Calculations on Na3Cl2I in P-3m1, No. 164 ((0001) biaxial strain, ε = +1.6%) with DFT-PBE (remark: without LO-TO splitting) yield a top zone-centre optical mode of 202 cm-1. With GFN1-xTB (tight binding), we obtain for CuAu-ordered In0.5Ga0.5P in P-4m2, No. 115 (uniaxial strain ε = +1.5% along [110]) (remark: without LO-TO splitting) a top zone-centre optical mode of 333 cm-1. Experimentally, unstrained In0.5Ga0.5P (alloy, F-43m) has a highest zone-centre phonon of 372 cm⁻¹ (infrared transmission).